Computed values

wurtzite AlN (P63mc) by HISS => V/N 10.2 Å^3/atom; vs experimental value: volume = 10.43 Å³/atom (diffraction)
tetragonal Cu₂GaTe₄Zn (I4̄), uniaxial [100] strain of +0.5% by r²SCAN => V/N 27.0 Å^3/atom
LaBi (P4/mmm), at 6 GPa by WC => V/N 28.5 Å^3/atom
hexagonal Al₃Hf₃NiPt₂ (P6̄2m), uniaxial [0001] strain of +2.4% by r²SCAN => V/N 16.8 Å^3/atom
triclinic O₈P₂Zn₃ (P1̄) by HSE => V/N 11.4 Å^3/atom; vs experimental value: O8P2Zn3 (C2/c): volume = 12.80 Å³/atom (diffraction)
tetragonal Cu₂Ta₃ (I4/mmm) by MACE-MPA-0 (machine-learned potential) => V/N 15.9 Å^3/atom
TiRuNiSi3 (Pm) by MACE-MPA-0 (machine-learned potential) => V/N 13.2 Å^3/atom
LaSmRh4Si4 (Cmmm), +0.5% biaxial strain in the (010) plane by GGA-PBEsol => V/N 16.9 Å^3/atom
cubic AsLiMgPt (F4̄3m) by GGA-PBEsol => V/N 15.1 Å^3/atom
trigonal NbPt₃S₃Se₅ (P3m1), uniaxial [0001] strain of +2.25% by r2SCAN+D3(BJ) => V/N 21.1 Å^3/atom
tetragonal MoPd₉Ta₂ (P4/mmm) by MACE-MPA-0 (machine-learned potential) => V/N 15.6 Å^3/atom
tetragonal Cu₂FePd (I4̄m2) by LDA => V/N 11.9 Å^3/atom
sigma-phase AlTa₂, uniaxial [100] strain of +0.5% by r²SCAN => V/N 17.0 Å^3/atom
BaAu2Al2 (C2/m), at 0.5 GPa by PET-MAD-S 1.6 (machine-learned potential) => V/N 23.1 Å^3/atom
orthorhombic PbRb₂Te₂ (Ibam), (001)-plane biaxial strain: +1.5% by r²SCAN => V/N 48.1 Å^3/atom
tetragonal caesium lead bromide, uniaxial [100] strain of -2% by r²SCAN => V/N 40.5 Å^3/atom; vs experimental value: unstrained CsPbBr3 (Pnma): volume = 39.83 Å³/atom (diffraction)
tetragonal As₄CdFeGe₂ (I4̄) by MACE-MPA-0 (machine-learned potential) => V/N 23.9 Å^3/atom
trigonal Al₆CoNiPt₂ (P3m1) by r2SCAN+rVV10 => V/N 14.7 Å^3/atom
rhombohedral Ba₃S₄Zn (R3̄c) by HSE => V/N 29.2 Å^3/atom
monoclinic AlCu₂GaSe₂Te₂ (C2) by r²SCAN => V/N 24.5 Å^3/atom
cubic BiO₆Pb₂Sc (Fm3̄m) by GGA-PBEsol => V/N 14.1 Å^3/atom
Rh3Pb2S2 (R-3m) by PET-OMAD-S (machine-learned potential) => V/N 18.5 Å^3/atom
HfNiSi3 (P2/m), -1.6% biaxial strain in the (100) plane by r²SCAN => V/N 14.4 Å^3/atom
rhombohedral CeFN (R3̄m) by r²SCAN => V/N 14.4 Å^3/atom
hexagonal Al₃C₂NTi₆ (P6₃22), (0001)-plane biaxial strain: -0.75% by r²SCAN => V/N 13.5 Å^3/atom
monoclinic As₂Cd₂PSbSi₂ (C2) by GGA-PBEsol => V/N 24.3 Å^3/atom
orthorhombic Cs₃O₄Sb (Imm2) by GGA-PBEsol => V/N 25.9 Å^3/atom
Cs2PtTeO6 (P-3m1) by B3LYP => V/N 20.8 Å^3/atom
tetragonal CdCs₂F₆Zn (P4/mmm), under an applied pressure of 3 GPa by mBEEF => V/N 16.5 Å^3/atom
PbHg3SSe3 (P3m1), -1.5% biaxial strain in the (0001) plane by vdW-DF3-opt2 => V/N 30.5 Å^3/atom
tetragonal NbO₅V (P4/nmm), uniaxial [001] strain of +2% by r²SCAN => V/N 13.6 Å^3/atom
tetragonal IrMn (P4/mmm) by PET-OMat-S (machine-learned potential) => V/N 13.3 Å^3/atom; vs experimental value: volume = 13.53 Å³/atom (diffraction)